First-principles data

Task: estimate the DFT-LDA result for Ru4Cu3Ag2 in Imm2.
Answer: D(E) averaged from about 0.2 eV below to about 0.2 eV above E_F 0.969 states/eV per atom

Q: What does DFT (PBEsol) give for monoclinic Al2Ga2N2PAs in Cm?
A: The cell volume per atom is 16 Å3/atom.

Task: estimate the r2SCAN meta-GGA result for Ta3Rh5 in Cmmm (+2.4% biaxial strain in the (010) plane) (remark: doubtful).
Answer: E(ε) − E(0) 19.09 meV/atom

Q: What does HSE06 hybrid DFT give for rhombohedral Zr4MoN5 in R-3m (remark: doubtful: it includes the strain energy of another functional's geometry)?
A: The ΔH_f is -1.5 eV/atom.

Q: What does MS2 give for orthorhombic Mn2N (dimanganese nitride) in Pnnm (remark: doubtful: it includes the strain energy of another functional's geometry)?
A: The ΔH_f is -0.3 eV/atom.

Q: What does r2SCAN meta-GGA give for orthorhombic La3FeAl2O9 in Cmmm (+1.6% uniaxial strain along [010])?
A: The cell parameter a is 5.396 Å, the length of lattice vector b is 16.50 Å, the lattice parameter c is 3.818 Å, the mass density is 6.549 g/cc, the mean distance to the closest neighbouring atom is 2.050 Å and the shortest bond length from La to its first coordination sphere is 2.667 Å.

Experimentally, InS (orthorhombic, Pnnm) has an electron mass of 0.4 m_e.
Q: What does r2SCAN+D3(BJ) give for hexagonal InS (indium monosulfide) in P63/mmc?
A: The electron effective mass m* is 0.18 m0.

Task: estimate the HSE12s result for tetragonal LaCuSb2O7Cl in P4/mmm.
Answer: magnetization M 0.1 μB per atom

Q: What does r2SCAN+SOC give for monoclinic Ba2GeTe4 in P21/m (remark: doubtful: it includes the strain energy of another functional's geometry)?
A: The ΔH_f is -1.2 eV/atom.

Task: estimate the r2SCAN meta-GGA result for tetragonal EuNi4Sb2 in P42/mnm.
Answer: D(E) averaged from about 0.4 eV below to about 0.4 eV above E_F 1.509 states/eV per atom, degree of spin polarisation around E_F 38.60 %, maximum spin magnetic moment on a single atom 6.745 μ_B and ΔE relative to R-3m 58.44 meV/atom

Task: estimate the PET-MAD-S 1.6 (machine-learned potential) result for tetragonal V8Hg in I4/mmm.
Answer: ΔH_f 0.1 eV/atom

Task: estimate the HSE06@PBE result for trigonal ordered InSe0.75S0.25 in P3m1.
Answer: theoretical smallest valence-to-conduction band gap at the same k-point 1.115 eV

Task: estimate the PBEsol+SOC result for cubic Co7Al in Fm-3m.
Answer: magnetization M 1.3 μB per atom

Q: What does r2SCAN-L give for orthorhombic Cd2LaNi in Cmcm?
A: The D(E) averaged from about 0.2 eV below to about 0.2 eV above E_F is 0.493 states/eV per atom.

Task: estimate the MACE-MPA-0 (machine-learned potential) result for monoclinic LaLi2BiS4 in P2/m.
Answer: incompressibility 43 GPa

Q: What does r2SCAN+D3(BJ) give for InSeCl7 in P1?
A: The cell volume per atom is 28 Å3/atom.

Task: estimate the r2SCAN meta-GGA result for tetragonal ordered PdCoSi0.75Ge0.25 in I4mm (on the lattice of Pd4Pt4Si3Ge).
Answer: magnetization M 0.3 μB per atom

Q: What does HSE06 hybrid DFT give for trigonal Nb2MoReSe8 in P3m1 (-2% biaxial strain in the (0001) plane)?
A: The theoretical electronic band gap is 0.0 eV.

Task: estimate the PET-OMat-S (machine-learned potential) result for monoclinic PrVOSe2 in C2/m (-1% biaxial strain in the (001) plane).
Answer: cell volume per atom 19 Å3/atom

Q: What does r2SCAN meta-GGA give for hexagonal Hf4CdC2As in P-6m2?
A: The ΔH_f is -0.9 eV/atom.

Q: What does OFR2 give for orthorhombic ordered Sn0.5Ge0.5AlP2 in Amm2 (Amm2 order with 100% unlike pairs) (remark: doubtful: it includes the strain energy of another functional's geometry)?
A: The energy relative to the ordered Fmm2 structure is 6.794 meV/atom.

Q: What does TPSS give for cubic MgCa in Pm-3m?
A: The ΔH_f is -0.1 eV/atom.

Task: estimate the MACE-MPA-0 (machine-learned potential) result for monoclinic V8CrTa in C2/m.
Answer: ΔH_f 0.0 eV/atom

Q: What does r2SCAN meta-GGA give for NbSi3C2Ge2 in P-4m2 (remark: doubtful)?
A: The D(E) averaged from about 0.2 eV below to about 0.2 eV above E_F is 0.339 states/eV per atom.

Q: What does rSCAN give for monoclinic SrSbO3 in C2/m?
A: The ΔH_f is -2.3 eV/atom.

Task: estimate the HSE12s result for orthorhombic Rb3TaSe3Te in Cmc21.
Answer: theoretical electronic band gap 2.7 eV

Q: What does r2SCAN meta-GGA give for Ta3N5 in Cmcm (+2.25% shear strain between [001] and [010])?
A: The mean distance to the closest neighbouring atom is 1.995 Å, the shortest bond length from Ta to its first coordination sphere is 1.949 Å and the maximum first-shell Ta–neighbour separation r_max is 2.280 Å.

When C24H12Cl4N4O2S8 (P-1) is measured, the volume is 13.26 Å³/atom (293 K, diffraction).
Task: estimate the r2SCAN+D3(BJ) result for C24H12Cl4N4O2S8 in P-1.
Answer: cell volume per atom 13 Å3/atom

Task: estimate the SCAN result for cubic AsTe in Fm-3m (+3.6% shear strain between [001] and [110]) (remark: doubtful: the k-mesh, or the interpolation on it, may be too coarse).
Answer: E(ε) − E(0) 0.666 meV/atom and shear stress 0.362 GPa

Q: What does HSE06 hybrid DFT give for tetragonal CrAuPd6 in P4/mmm (remark: not the ground state)?
A: The ΔH_f is -0.2 eV/atom.

Q: What does MACE-MPA-0 (machine-learned potential) give for Fe3Co5 in Pmmm?
A: The ΔH_f is 0.0 eV/atom.

Q: What does r2SCAN+D3(BJ) give for monoclinic C12H14N4O2 in P21/c (at 3 GPa) (remark: doubtful)?
A: The directional harmonic mean hole mass ⟨1/m_h*⟩⁻¹ is 5.937 m0.